{"compound": "LuAlCO", "space_group": "P3m1", "system": "temperature: 300", "method": "Boltzmann equation in r²SCAN", "average κ_L (r2SCAN, 300 K) [W/mK]": 23.4}
{"compound": "Y2O3", "space_group": "R-3c", "system": "temperature: 300", "method": "Boltzmann equation in r²SCAN", "average κ_L (r2SCAN, 300 K) [W/mK]": 13.3, "lab value": "Y2O3 (Ia-3): thermal conductivity = 14 W/(m K) (293 K)"}
{"compound": "GaCaLiN2", "space_group": "P21/c", "method": "Boltzmann equation in r²SCAN", "average κ_L (r2SCAN, 300 K) [W/mK]": 8.1}
{"compound": "Rb2Ba2CeO5", "space_group": "C2", "system": "temperature: 300", "method": "Boltzmann equation in r²SCAN", "average κ_L (r2SCAN, 300 K) [W/mK]": 1.73}
{"compound": "AlLaO3", "space_group": "Imma", "system": "temperature: 300", "method": "Boltzmann equation in r²SCAN", "average κ_L (r2SCAN, 300 K) [W/mK]": 10.6, "lab value": "AlLaO3 (R-3c): thermal conductivity = 0.32 W/(cm K) (single crystal, substrate at superconducting YBCO bolometer operating temperature)"}
{"compound": "rhombohedral UCaO4", "system": "temperature: 300", "method": "Boltzmann equation in r²SCAN", "average κ_L (r2SCAN, 300 K) [W/mK]": 10.1}
{"compound": "marcasite-type OsP2", "system": "temperature: 300", "method": "Boltzmann equation in r²SCAN", "average κ_L (r2SCAN, 300 K) [W/mK]": 39.1, "lowest principal lattice thermal conductivity at 300 K from the phonon Boltzmann equation with r2SCAN force constants [W/mK]": 37.70, "r2SCAN Boltzmann-transport lattice thermal conductivity anisotropy (highest/lowest direction) at 300 K": 1.07, "mean relative spectral width of the phonon modes at 300 K from Boltzmann transport theory at the r²SCAN level [%]": 0.5, "ratio of coherence conductivity κ_c to total lattice thermal conductivity κ_L at 300 K (BTE with the r2SCAN functional) [%]": 0.0}
{"compound": "B-Ta2O5", "system": "temperature: 300", "method": "Boltzmann equation in r²SCAN", "average κ_L (r2SCAN, 300 K) [W/mK]": 9, "lowest principal lattice thermal conductivity at 300 K from the phonon Boltzmann equation with r2SCAN force constants [W/mK]": 6.07, "r2SCAN Boltzmann-transport lattice thermal conductivity anisotropy (highest/lowest direction) at 300 K": 1.92, "mean relative spectral width of the phonon modes at 300 K from Boltzmann transport theory at the r²SCAN level [%]": 1.7, "ratio of coherence conductivity κ_c to total lattice thermal conductivity κ_L at 300 K (BTE with the r2SCAN functional) [%]": 5, "lab value": "Ta2O5 (phase not stated): thermal conductivity = 0.12 W/(m K) (cross-plane, 0.5-2.0 um sputtered film on silicon)"}
{"compound": "half-Heusler FeTaSb", "space_group": "F-43m", "system": "temperature: 300", "method": "Boltzmann equation in r²SCAN", "average κ_L (r2SCAN, 300 K) [W/mK]": 30.7, "lab value": "thermal conductivity = 8.8 W/(m K) (polycrystal, 295 K, laser flash)"}
{"compound": "CoSbS", "space_group": "P213", "method": "Boltzmann equation in r²SCAN", "average κ_L (r2SCAN, 300 K) [W/mK]": 14.7, "lab value": "CoSbS (phase not stated): thermal conductivity = 9.6 W/(m K) (298 K)"}
{"compound": "SnCs2As2", "space_group": "Ibam", "system": "temperature: 300", "method": "Boltzmann equation in r²SCAN", "average κ_L (r2SCAN, 300 K) [W/mK]": 0.69, "lowest principal lattice thermal conductivity at 300 K from the phonon Boltzmann equation with r2SCAN force constants [W/mK]": 0.33, "r2SCAN Boltzmann-transport lattice thermal conductivity anisotropy (highest/lowest direction) at 300 K": 3.88, "mean relative spectral width of the phonon modes at 300 K from Boltzmann transport theory at the r²SCAN level [%]": 4.2, "ratio of coherence conductivity κ_c to total lattice thermal conductivity κ_L at 300 K (BTE with the r2SCAN functional) [%]": 10}
{"compound": "NiSi3P4", "space_group": "I-42m", "method": "Boltzmann equation in r²SCAN", "average κ_L (r2SCAN, 300 K) [W/mK]": 46.3, "lab value": "thermal conductivity = 10 W/(m K) (polycrystal, 300 K, PPMS thermal transport option)"}
{"compound": "RaLiF3", "space_group": "Pm-3m", "system": "temperature: 300", "method": "Boltzmann equation in r²SCAN", "average κ_L (r2SCAN, 300 K) [W/mK]": 2.64}
{"compound": "BeSrF4", "space_group": "P21/c", "system": "temperature: 300", "method": "Boltzmann equation in r²SCAN", "average κ_L (r2SCAN, 300 K) [W/mK]": 1.7, "lowest principal lattice thermal conductivity at 300 K from the phonon Boltzmann equation with r2SCAN force constants [W/mK]": 1.53, "r2SCAN Boltzmann-transport lattice thermal conductivity anisotropy (highest/lowest direction) at 300 K": 1.25, "mean relative spectral width of the phonon modes at 300 K from Boltzmann transport theory at the r²SCAN level [%]": 4.2, "ratio of coherence conductivity κ_c to total lattice thermal conductivity κ_L at 300 K (BTE with the r2SCAN functional) [%]": 25}
{"compound": "half-Heusler CoTiAs", "space_group": "F-43m", "system": "temperature: 300", "method": "Boltzmann equation in r²SCAN", "average κ_L (r2SCAN, 300 K) [W/mK]": 36.1}
{"compound": "OsPTe", "space_group": "P21/c", "system": "temperature: 300", "method": "Boltzmann equation in r²SCAN", "average κ_L (r2SCAN, 300 K) [W/mK]": 32.6, "lowest principal lattice thermal conductivity at 300 K from the phonon Boltzmann equation with r2SCAN force constants [W/mK]": 29.78, "r2SCAN Boltzmann-transport lattice thermal conductivity anisotropy (highest/lowest direction) at 300 K": 1.21, "mean relative spectral width of the phonon modes at 300 K from Boltzmann transport theory at the r²SCAN level [%]": 0.3, "ratio of coherence conductivity κ_c to total lattice thermal conductivity κ_L at 300 K (BTE with the r2SCAN functional) [%]": 0.0}
{"compound": "TaCa2Na3O6", "space_group": "Fddd", "system": "temperature: 300", "method": "Boltzmann equation in r²SCAN", "average κ_L (r2SCAN, 300 K) [W/mK]": 4.6, "lowest principal lattice thermal conductivity at 300 K from the phonon Boltzmann equation with r2SCAN force constants [W/mK]": 4.41, "r2SCAN Boltzmann-transport lattice thermal conductivity anisotropy (highest/lowest direction) at 300 K": 1.06, "mean relative spectral width of the phonon modes at 300 K from Boltzmann transport theory at the r²SCAN level [%]": 1.9, "ratio of coherence conductivity κ_c to total lattice thermal conductivity κ_L at 300 K (BTE with the r2SCAN functional) [%]": 9}
{"compound": "UGa2O6", "space_group": "P-31m", "system": "temperature: 300", "method": "Boltzmann equation in r²SCAN", "average κ_L (r2SCAN, 300 K) [W/mK]": 13.3}
{"compound": "Sn2HgCaO6", "space_group": "Pmn21", "system": "temperature: 300", "method": "Boltzmann equation in r²SCAN", "average κ_L (r2SCAN, 300 K) [W/mK]": 2.71}
{"compound": "BiCaO2Br", "space_group": "Cmcm", "system": "temperature: 300", "method": "Boltzmann equation in r²SCAN", "average κ_L (r2SCAN, 300 K) [W/mK]": 2.93, "lowest principal lattice thermal conductivity at 300 K from the phonon Boltzmann equation with r2SCAN force constants [W/mK]": 0.91, "r2SCAN Boltzmann-transport lattice thermal conductivity anisotropy (highest/lowest direction) at 300 K": 5.03, "mean relative spectral width of the phonon modes at 300 K from Boltzmann transport theory at the r²SCAN level [%]": 2.6, "ratio of coherence conductivity κ_c to total lattice thermal conductivity κ_L at 300 K (BTE with the r2SCAN functional) [%]": 6}
{"compound": "TaLuN2", "space_group": "R3m", "system": "temperature: 300", "method": "Boltzmann equation in r²SCAN", "average κ_L (r2SCAN, 300 K) [W/mK]": 80.0}
{"compound": "RhGaO3", "space_group": "R3m", "system": "temperature: 300", "method": "Boltzmann equation in r²SCAN", "average κ_L (r2SCAN, 300 K) [W/mK]": 64.7, "lowest principal lattice thermal conductivity at 300 K from the phonon Boltzmann equation with r2SCAN force constants [W/mK]": 37.36, "r2SCAN Boltzmann-transport lattice thermal conductivity anisotropy (highest/lowest direction) at 300 K": 2.10, "mean relative spectral width of the phonon modes at 300 K from Boltzmann transport theory at the r²SCAN level [%]": 0.6, "ratio of coherence conductivity κ_c to total lattice thermal conductivity κ_L at 300 K (BTE with the r2SCAN functional) [%]": 0.0}
{"compound": "UTm2O6", "space_group": "Immm", "system": "temperature: 300", "method": "Boltzmann equation in r²SCAN", "average κ_L (r2SCAN, 300 K) [W/mK]": 9.23, "lowest principal lattice thermal conductivity at 300 K from the phonon Boltzmann equation with r2SCAN force constants [W/mK]": 8.75, "r2SCAN Boltzmann-transport lattice thermal conductivity anisotropy (highest/lowest direction) at 300 K": 1.09, "average frequency-normalised phonon broadening at 300 K at the r2SCAN level [%]": 2.8, "ratio of coherence conductivity κ_c to total lattice thermal conductivity κ_L at 300 K (BTE with the r2SCAN functional) [%]": 8}
{"compound": "SiO2", "space_group": "I-42d", "method": "Boltzmann equation in r²SCAN", "average κ_L (r2SCAN, 300 K) [W/mK]": 10.99, "lab value": "SiO2 (amorphous, fused silica): thermal conductivity = 1.4 W/(m K) (bulk)"}